Computed values

PbTiO<sub>2</sub>S (Amm2), at 4 GPa by LDA -> theoretical energy band gap 0.5 eV
Ba<sub>3</sub>Ti<sub>2</sub>O<sub>7</sub> (Fmm2), +1% biaxial strain in the (001) plane by rigid-ion Morse (force field) (remark: doubtful) -> strain energy E<sub>s</sub> 2.395 meV atom⁻¹, mean in-plane stress (negative in compression) 2.657 GPa
GdY<sub>2</sub>Zn<sub>4</sub>Sn<sub>4</sub> (Immm) by PBE+U -> lattice parameter a 4.489 Å, b 7.202 Å, lattice parameter c 15.65 Å
Mg<sub>3</sub>SSe<sub>2</sub> (P3m1), -1% uniaxial strain along [11-20] by SevenNet-l3i5 (machine-learned potential) -> volume 26 Å3/atom
3C-SiC by PBE (remark: doubtful: it includes the strain energy of another functional's geometry) -> total-energy difference E − E_P-6m2 -505.5 meV atom⁻¹
Ba<sub>2</sub>SrPbHf<sub>4</sub>O<sub>12</sub> (I4/mmm) by r2SCAN -> lattice parameter a 5.852 Å, lattice parameter c 16.55 Å, D<sub>calc</sub> 8.646 g/cm3, average distance from each atom to its closest neighbor 2.233 Å, shortest bond length from Ba to its first coordination sphere 2.926 Å, maximum first-shell bond length around barium 2.956 Å
B1 AlN by GW (G0W0@PBE) -> theoretical E<sub>g</sub> (direct) 7.045 eV [experiment: AlN (F-43m): smallest direct gap = 5.93 eV (film, spectroscopic ellipsometry)]
Sr<sub>2</sub>HfSnO<sub>6</sub> (P4/m), +1.6% uniaxial strain along [100] by PBE -> volume 14 Å3/atom
HfSiC<sub>2</sub> (Cm) by PBEsol -> harmonic average of the effective mass of holes over crystal directions 1.418 m₀
Ba2FeSnO6 (#123) by PBE -> magnetization M 0.4 Bohr magnetons per atom
HfW<sub>2</sub>NbO<sub>8</sub> (P2/m) by AM05 -> average DOS within approximately ±0.4 eV of the Fermi level 0.443 states/eV per atom
ordered Hf<sub>0.25</sub>Zr<sub>0.25</sub>Ti<sub>0.5</sub>O<sub>2</sub> (Cmm2), +0.5% uniaxial strain along [100] by PET-MAD-S 1.6 (machine-learned potential) -> lowest optical-branch frequency at the BZ center (negative for an imaginary mode) 43.73 cm⁻¹
ordered In<sub>0.5</sub>Al<sub>0.5</sub>P<sub>0.5</sub>Sb<sub>0.5</sub> (R3m), +1.5% biaxial strain in the (0001) plane by LDA -> average DOS within approximately ±0.2 eV of the Fermi level 0.054 states/eV per atom, strain energy E<sub>s</sub> 4.081 meV atom⁻¹, mean in-plane stress (negative in compression) 1.670 GPa
ReSSe (R3m) by LDA -> volume 18 Å3/atom
CdI2-type MgI2 (P-3m1), +2.4% biaxial strain in the (0001) plane by vdW-DF2 -> harmonic average of the effective mass of holes over crystal directions 0.599 m₀, strain energy E<sub>s</sub> 6.703 meV atom⁻¹, mean in-plane stress (negative in compression) 1.224 GPa
IrCuAl<sub>2</sub> (Cmme), -1.2% biaxial strain in the (010) plane by PET-OMAD-S (machine-learned potential) -> strain energy E<sub>s</sub> 4.431 meV atom⁻¹, mean in-plane stress (negative in compression) -4.635 GPa
BiSbS<sub>2</sub>I<sub>2</sub> (Pmn2<sub>1</sub>), +1.5% uniaxial strain along [100] by GW (G0W0@PBE) -> theoretical E<sub>g</sub> (direct) 2.267 eV
Ce<sub>2</sub>SnO<sub>6</sub> (P-3m1) by PBEsol -> modulus of rigidity (Hill average) 69.92 GPa, Hill Young's modulus E<sub>H</sub> 187.2 GPa, elastic tensor component C<sub>11</sub> 285.1 GPa, elastic tensor component C<sub>12</sub> 139.3 GPa, elastic tensor component C<sub>13</sub> 160.6 GPa
Ga<sub>3</sub>AsSb<sub>2</sub> (I-4m2) by MACE-MPA-0 (machine-learned potential) -> lowest optical-branch frequency at the BZ center (negative for an imaginary mode) 55.95 cm⁻¹
PtNi<sub>5</sub>Ge<sub>2</sub>Si<sub>4</sub> (Pm), +3% biaxial strain in the (010) plane, other dimensions held by PBEsol (remark: doubtful) -> strain energy E<sub>s</sub> 25.48 meV atom⁻¹
MnCoTe (F-43m) by LDA -> average DOS within approximately ±0.2 eV of the Fermi level 0.417 states/eV per atom, ⟨v<sub>F</sub>⟩ 4.612 10⁵ m/s, near-E<sub>F</sub> spin polarization 99.99 %, highest spin magnetic moment among all atomic sites 3.738 μB
SnSiGe2 (R3m), +0.5% biaxial strain in the (10-10) plane by PW91 -> average DOS within approximately ±0.2 eV of the Fermi level 0.041 states/eV per atom
GdRu<sub>2</sub>Ge<sub>2</sub> (I4/mmm) by PBEsol -> E<sub>form</sub> -0.7 eV per atom
Ga<sub>5</sub>AlAs<sub>5</sub>Sb (P3m1) by PET-OMat-S (machine-learned potential) -> E<sub>form</sub> -0.3 eV per atom
AuGa<sub>2</sub> (P-3m1) by PBEsol -> volume 17 Å3/atom [experiment: AuGa2 (Fm-3m): volume = 18.57 Å³/atom (diffraction)]
Ge<sub>3</sub>SSe<sub>2</sub> (P-3m1) by PBE -> volume 22 Å3/atom
Ga3PNSb (Cm) by MACE-MPA-0 (machine-learned potential) (remark: without LO-TO splitting) -> highest Γ-point phonon frequency 401 cm⁻¹
Mg2ZnSTe2 (P3m1) by LDA -> effective mass of electrons 0.12 m₀
Cu<sub>6</sub>InBi (Pmm2), -1.5% biaxial strain in the (001) plane by LDA -> volume 14 Å3/atom
GeSiN<sub>2</sub>O (P2<sub>1</sub>), +2% biaxial strain in the (100) plane, other dimensions held by MACE-MPA-0 (machine-learned potential) -> strain energy E<sub>s</sub> 7.671 meV atom⁻¹, mean in-plane stress (negative in compression) 4.605 GPa
Al<sub>3</sub>NP<sub>2</sub> (P3m1), -1.5% biaxial strain in the (0001) plane by PBE -> strain energy E<sub>s</sub> 4.922 meV atom⁻¹, mean in-plane stress (negative in compression) -3.039 GPa
Pb<sub>3</sub>Sn<sub>3</sub>STe<sub>5</sub> (Pmmm), -0.75% uniaxial strain along [001] by r2SCAN -> maximum first-shell bond length around tellurium 3.267 Å, mean transverse strain ε<sub>trans</sub> 0.208 %